First-principles data

Within revPBE+D3(BJ), a Cd atom occupying a Ga lattice site in tetragonal ordered Ga0.5Al0.5P (P-4m2) (1 in 8) (remark: doubtful: it includes the strain energy of another functional's geometry) is found to have a substitution energy E_sub of 1.81 eV.
zinc-blende CdTe (F-43m) was studied in revTPSS (remark: doubtful: it includes the strain energy of another functional's geometry), where its enthalpy of formation equals -0.35 eV per atom. When it is measured, the formation enthalpy is -100.4 kJ/mol (experimental value from handbooks).
wurtzite-derived zinc silicon nitride(1 0 0) (7.9 Å film) was studied in AM05, where its electron affinity χ equals 3.32 eV.
Within DFT (PBEsol), a Bi atom occupying a Te lattice site in tetragonal ordered ZnSe0.5Te0.5 (P-4m2) (1 in 8) is found to have a theoretical max. energy gap near EF of 0.494 eV and a theoretical HOMO-LUMO gap of 0.000 eV. Measurements on undoped ZnSe0.5Te0.5 (alloy, F-43m) find a band gap of 2.12 eV.